Simulation summary

1. 27R-SiC: GFN1-xTB (tight binding) theoretical band gap 2.34 eV; vs lab value: SiC (6H): band gap = 3.0 eV (indirect, approximate)
2. MgZn3O4 [Cm], -2.4% biaxial strain in the (100) plane: DFT-LDA theoretical band gap 1.26 eV; vs lab value: Mg0.25Zn0.75O (alloy, wurtzite, P63mc): band gap = 3.8 eV (film, 300 K, optical absorption)
3. rhombohedral CoPd [R-3m, no. 166]: DFT (PBEsol) theoretical band gap 0.00 eV; vs lab value: Pd0.5Co0.5 (alloy): band gap = 0 eV (metallic, no gap)
4. Ga3SbBi2 [P3m1]: DFT (PBEsol) theoretical band gap 0.00 eV
5. fluorite-type MgF2 [Fm-3m]: GW (G0W0 from PBE) theoretical band gap 10.29 eV; vs lab value: MgF2 (P42/mnm): optical gap = 11.8 eV (single crystal, approximate one-photon absorption edge)
6. hexagonal LiBiO$_{2}$ [P-6m2, no. 187]: DFT-LDA theoretical band gap 1.14 eV
7. NaAs [P4/mmm]: rSCAN theoretical band gap 0.00 eV
8. cubic PtAl [Pm-3m, no. 221], using the NiAl cell parameters: DFT (PBEsol) theoretical band gap 0.00 eV; vs lab value: unstrained PtAl (P213): band gap = 0 eV (a metal, no gap)
9. cubic LiBaCl$_{3}$ [Pm-3m, no. 221]: GW (G0W0 from PBE) theoretical band gap 6.54 eV
10. CuPt-ordered GaP$_{0.5}$As$_{0.5}$ [R3m, no. 160]: WC theoretical band gap 0.85 eV; vs lab value: GaP0.5As0.5 (alloy, F-43m): band gap = 2.05 eV
11. trigonal GeSi$_{3}$C$_{3}$Sn [P3m1, no. 156], under 9 GPa pressure: TPSS theoretical band gap 0.00 eV
12. pyrite-type TiO$_{2}$ [Pa-3, no. 205]: GW (G0W0 from PBE) theoretical band gap 2.59 eV; vs lab value: TiO2 (TiO2(B)): band gap = 3.0 eV (n-type)
13. wurtzite InN [P63mc], +2.4% biaxial strain in the (0001) plane: HSE03 (remark: doubtful: the step to a band edge, which was taken from another method's bands, may not hold here) theoretical band gap 0.17 eV; vs lab value: unstrained InN (P63mc): band gap = 0.7 eV (photoluminescence)
14. tetragonal SrNbO$_{3}$ [I4/mcm, no. 140]: DFT (PBEsol) theoretical band gap 0.00 eV
15. tetragonal SrLaGaO$_{4}$ [I4mm, no. 107], uniaxial strain ε = +2% along [110]: GW (G0W0 from PBE) theoretical band gap 5.31 eV
16. orthorhombic ordered Ta$_{0.25}$Nb$_{0.75}$C [Pmm2, no. 25], +3.6% equibiaxial strain in (100): optB88-vdW theoretical band gap 0.00 eV
17. monoclinic ordered W$_{0.5}$Mo$_{0.5}$S$_{1.5}$Te$_{0.5}$ [P2$_{1}$/m, no. 11]: HSE06 hybrid DFT theoretical band gap 1.10 eV
18. tetragonal ordered W$_{0.75}$Mo$_{0.25}$O$_{3}$ [P4mm, no. 99], under 4 GPa pressure: DFT (PBEsol) theoretical band gap 0.32 eV
19. tetragonal ordered Sn$_{0.5}$Si$_{0.5}$O$_{2}$ [I4$_{1}$md, no. 109], +1.2% equibiaxial strain in (001): HSE06@PBE theoretical band gap 4.29 eV
20. MoO3-II [P21/m], -0.5% uniaxial strain along [010]: HSE06@PBE theoretical band gap 3.40 eV; vs lab value: unstrained MoO3 (Pnma): band gap = 2.9 eV (direct)
21. hexagonal SrAlGe [P-6m2, no. 187]: DFT (PBEsol) theoretical band gap 0.00 eV; vs lab value: band gap = 0 eV (a metal, no gap)
22. MgMnBr$_{4}$, two-dimensional structure: HSE03 theoretical band gap 4.10 eV
23. AgCuBr2 [P3m1]: GFN1-xTB (tight binding) theoretical band gap 2.12 eV
24. CsSnI2Br perovskite [P4/mmm], +2% uniaxial strain along [100]: DFT (PBEsol) (remark: doubtful: the gap is so narrow that the bands may be crossed or inverted) theoretical band gap 0.07 eV; vs lab value: unstrained CsSnI2Br (phase not stated): optical gap = 1.37 eV (Tauc plot)